Ca5VO6 [C2/m, #12], +1% uniaxial strain along [010] | vdW-DF-C09 (remark: not the ground state) | net magnetization 0.25 μB/atom
PdCoIn2 [Fm-3m, #225] | hybrid DFT (HSE06) | net magnetization 0.44 μB/atom
FeAs2O [Pmc2_1, #26], -3.6% uniaxial strain along [100] | r2SCAN+rVV10 | net magnetization 0.00 μB/atom
CrB-type MnB | DFT-PBEsol | net magnetization 0.81 μB/atom; vs lab value: saturation moment per atom = 0.77 μB (10 K, vibrating-sample magnetometry)
LiFeF6 [R-3, #148], +1.8% shear strain between [0001] and [11-20] | DFT (r2SCAN) | net magnetization 0.38 μB/atom
CaRuO4 [I4_1/a, #88] | DFT (r2SCAN) | net magnetization 0.00 μB/atom
BaMn2Bi2 [I4/mmm, #139], at 1 GPa | BEEF-vdW | net magnetization 0.00 μB/atom
CoZn2 [P-3m1, #164] | DFT (LDA) | net magnetization 0.40 μB/atom
MoVS2Se2 [P3m1, #156], at 2 GPa | BEEF-vdW | net magnetization 0.15 μB/atom
Ba2MnTeO6 [Fm-3m, #225], +1.5% biaxial strain in the (001) plane | DFT-PBEsol (remark: not the ground state) | net magnetization 0.50 μB/atom
Zr2FeIn [P4/mmm] | optB86b-vdW | net magnetization 0.16 μB/atom
TiAu5 [Cmmm, #65] | vdW-DF-C09 | net magnetization 0.10 μB/atom
TaMoCo4 [F-43m], on the lattice of HfMoCo4 | DFT-PBEsol | net magnetization 0.22 μB/atom
CaTiF5 [C2/c, #15] | r2SCAN+rVV10 | net magnetization 0.14 μB/atom
SrVNiAs2 [I-4m2, #119] | hybrid DFT (HSE06) | net magnetization 0.21 μB/atom
TaPdNi2Ge2 [P4mm, #99] | rMS-RPBEl | net magnetization 0.11 μB/atom
Pb3FeNb2O9 [P-3m1, #164] | DFT (LDA) | net magnetization 0.00 μB/atom
GdSnAl3 [I4mm, #107] | DFT (r2SCAN) | net magnetization 1.48 μB/atom
CaRhP [P63/mmc], on the lattice of CaAuP | WC | net magnetization 0.00 μB/atom
Sr2CrTaO6 [I4/m] | PBEsol+SOC (remark: not the ground state) | net magnetization 0.30 μB/atom
Mn2Co3Ga [Cmmm, #65] | DFT (r2SCAN) | net magnetization 1.41 μB/atom
FeRh3Al2 [P4/mmm, #123], +3% uniaxial strain along [100] | HISS | net magnetization 0.71 μB/atom
LiRuCl6 [P-1, #2] | DFT (r2SCAN) | net magnetization 0.00 μB/atom
FeGa [Cmcm] | hybrid DFT (HSE06) (remark: not the ground state) | net magnetization 1.34 μB/atom